PBEsol run on zinc-blende InP (space group F-43m) finished: volume = 25.4 Å³ per atom [lab value: volume = 25.41 Å³/atom (diffraction)]
PBEsol run on tetragonal GaBSb2 (space group P-4m2) finished: volume = 22.9 Å³ per atom
SevenNet-l3i5 (machine-learned potential) run on ZrIr4Ag (space group F-43m) finished: volume = 17.2 Å³ per atom
PBE run on CrWN2 (space group P3m1), P3m1 order with 6% unlike pairs finished: volume = 9.3 Å³ per atom
MACE-MPA-0+D3(BJ) (machine-learned potential) run on Sc3In2AlN6 (space group C2/m) finished: volume = 11.2 Å³ per atom
MS2 run on hexagonal CuBr (space group P6_3mc) finished: volume = 22.7 Å³ per atom [lab value: volume = 23.77 Å³/atom (diffraction)]
PBEsol run on NiCu3 (space group R-3m), -1% biaxial strain in the (0001) plane finished: volume = 10.9 Å³ per atom
PBE run on hexagonal ordered Ta0.5Nb0.5Co2 (space group P-6m2), (0001) biaxial strain, ε = -1.6% finished: volume = 12.4 Å³ per atom
rigid-ion Morse (force field) run on trigonal ordered Mg0.25Zn0.75O (space group P3m1), (0001) biaxial strain, ε = +2.4% finished: volume = 11.8 Å³ per atom
r2SCAN run on orthorhombic Al8MoTi3 (space group Imm2), (001) biaxial strain, ε = +3% finished: volume = 16.0 Å³ per atom
LDA run on GeSi2N4 (space group P21/m), +1% biaxial strain in the (001) plane finished: volume = 11.0 Å³ per atom
PBE run on trigonal ordered GaP0.25As0.75 (space group P3m1), at 3 GPa finished: volume = 22.0 Å³ per atom